Calculated properties

| crystal | space group | case | method | remark | result | lab value |
|---|---|---|---|---|---|---|
| ruthenium dioxide | P4<sub>2</sub>/mnm, no. 136 | - | vdW-DF-C09 | - | volume per atom 10.4 Å3/atom | volume = 10.46 Å³/atom (diffraction) |
| 4H-germanium | - | (0001) facet, H-passivated thin film, t = 20.0 Å | HSEsol | - | theoretical VBM–CBM gap 0.56 eV | - |
| Fe2Co | Fmmm | (010) surface, 9.9 Å film | r²SCAN | doubtful: it includes the strain energy of another functional's geometry | surface energy σ 2.56 J m⁻² | - |
| GaBAl<sub>10</sub>N<sub>12</sub> | P1, no. 1 | - | GGA-PBE | - | ΔH<sub>f</sub> -1.24 eV atom⁻¹ | - |